When orthorhombic Ba2IrO3(0 1 0) surface in #71 (6.0 Å film) is calculated with DFT-PBEsol, the work function is 3.08 eV.
We ran DFT-PBEsol on a neutral Ti-site vacancy (V_Ti) (site 6 of 6) in tetragonal Ti6RuCu5 in #99 (48-atom cell, from the pure elements) and found that its formation energy is 2.49 eV.
We ran DFT-HSE06 on a neutral Se-site vacancy (V_Se) in orthorhombic Fr2CdSe2 in #72 (30-atom cell, from the pure elements) (remark: doubtful: it includes the strain energy of another functional's geometry) and found that its formation energy is 3.03 eV.
When Ge substituting for Cu in CaCuO2 in P4/mmm (1 in 8) is calculated with DFT-PBEsol (remark: doubtful), the substitution energy is -1.19 eV.
We ran HISS+SOC on the (010) surface of BaTa2O6 in C2/m (7.8 Å film) and found that its theoretical smallest direct gap is 6.044 eV. As measured, bulk BaTa2O6 (tetragonal, P4/mbm) has a band gap of 3.8 eV.
When tetragonal Hf5Rh4Cu in #123 is calculated with PET-MAD-S 1.6 (machine-learned potential) (remark: without LO-TO splitting), the highest zone-center phonon frequency is 166 cm-1.
We ran DFT (LDA) on the (101) surface of Mg5Pd4Ni in P4/mmm (11.8 Å film) (remark: doubtful: it includes the strain energy of another functional's geometry) and found that its surface energy is 1.94 J/m2.
When triclinic W2Ti2Mo4Se15S in #1 is calculated with DFT (LDA), the density of states within about 0.4 eV of the Fermi level is 0.384 states/eV per atom.
We ran DFT-PBEsol on Ir substituting for Fe (next to 8 Fe) in Fe3Si in Fm-3m (1 in 24) and found that its density of states within about 0.4 eV of the Fermi level is 0.961 states/eV per atom, its spin polarisation near the Fermi level is 17.05 %, its net spin moment of the cell is 35.35 μB and its largest spin moment on one atom is 2.490 μB.
When Sc2SbTe in R3m is calculated with DFT-HSE06, the density of states within about 0.4 eV of the Fermi level is 0.463 states/eV per atom.
We ran DFT-PBEsol on a Fe-on-Ru substitution (Fe_Ru) in tetragonal Sc4RuPd3 in #123 (1 in 4) and found that its density of states within about 0.4 eV of the Fermi level is 0.561 states/eV per atom.
We ran DFT-r2SCAN on MgSnO2 in Ama2 and found that its formation energy is -1.93 eV/atom.
We ran HISS on a neutral S vacancy (site 2 of 2) in a sheet of Pt3TeS4Se (36-atom cell) (remark: doubtful) and found that its electron affinity is 4.17 eV.
When a Hf-on-Mo substitution (Hf_Mo) in beta-molybdenum diboride (1 in 8) is calculated with DFT-PBEsol, the density of states within about 0.4 eV of the Fermi level is 0.268 states/eV per atom.
When neutral Ti on the Zr site (Ti_Zr) (8-fold site) in tetragonal Zr3TiO8 in #121 (24-atom cell, from the pure elements) is calculated with DFT-r2SCAN, the formation energy is 2.51 eV.
We ran DFT-PBEsol on a (110) surface slab of Ti3W2Zn (about 9 Å thick) and found that its work function is 4.73 eV.
When N substituting for O (site 2 of 2) in WV2O6 in P42/mnm (4.17% N) is calculated with HSE12s (remark: doubtful: the cell isn't fully relaxed), the net spin moment of the cell is 15 μB and the largest spin moment on one atom is 1.685 μB.
We ran DFT (LDA) on a neutral As-site vacancy (V_As) (site 3 of 4) in a sheet of SiAs2 (silicon diarsenide) (48-atom cell, As-rich) (remark: doubtful: it includes the strain energy of another functional's geometry) and found that its formation energy is 1.91 eV.
We ran r²SCAN+D3(BJ)-ATM on a Te-on-As substitution (Te_As) (next to 3 Al and 1 In) in monoclinic In2Al2AsSb3 in #8 (1 in 6) (remark: doubtful) and found that its net spin moment of the cell is 0.333 μB and its largest spin moment on one atom is 0.036 μB.
When triclinic MgS2O7 (magnesium disulfate) in #2 is calculated with DFT-HSE06, the theoretical widest gap near the Fermi level is 7.940 eV and the theoretical gap between filled and empty levels is 7.940 eV.
We ran r²SCAN-L on neutral He in an interstitial position (He_i) in tetragonal NiAu4Ag in #123 (24-atom cell) and found that its density of states within about 0.4 eV of the Fermi level is 0.597 states/eV per atom.
We ran DFT-HSE06 on monoclinic Cu2CoGeO5 in #12 (remark: doubtful) and found that its theoretical band gap is 1.13 eV.
We ran DFT-HSE06 on D024 ZrPd3 and found that its formation energy is -1.01 eV/atom. Experimentally, it has a formation enthalpy of -338 kJ/mol.
We ran rev-vdW-DF2 on a Se-on-Br substitution (Se_Br) in rhombohedral AcHBrI in #160 (1 in 7) and found that its substitution energy is 2.84 eV.
When a Cs-on-Ba substitution (Cs_Ba) in orthorhombic Ba2CaF6 in #71 (1 in 8) is calculated with DFT-PBEsol, the net spin moment of the cell is 1 μB and the largest spin moment on one atom is 0.112 μB.
When rhombohedral La5NS4(11-20) surface in #166 (7.9 Å film) is calculated with DFT-r2SCAN, the density of states within about 0.2 eV of the Fermi level is 0.634 states/eV per atom.
We ran DFT-PBEsol on a neutral Se-site vacancy (V_Se) (site 2 of 3) in a sheet of In4S2Se3Te (20-atom cell) (remark: doubtful) and found that its electron affinity is 5.26 eV.
When a two-dimensional crystal of rhombohedral SiSb2Te4 in #166 (2 layers) is calculated with optPBE-vdW, the hole mass (harmonic mean over directions) is 0.337 m_e.
When a Ge-on-In substitution (Ge_In) (4-fold site) in orthorhombic MgLa2Zn4In3 in #21 (1 in 9) is calculated with DFT-HSE06, the substitution energy is 0.09 eV.
We ran DFT (LDA) on a N-on-O substitution (N_O) (next to 3 Nb) in monoclinic TaNbO5 in #11 (10% N) (remark: doubtful) and found that its net spin moment of the cell is 0.451 μB.
We ran SCAN on monoclinic Zr4CoNiPt2 in #6 and found that its density of states within about 0.4 eV of the Fermi level is 0.728 states/eV per atom.
When tetragonal NiCu3 in #139 is calculated with DFT-r2SCAN, the theoretical band gap is 0.00 eV. In experiments on Cu0.75Ni0.25 (alloy, Fm-3m), the band gap is 0 eV (metallic, no gap).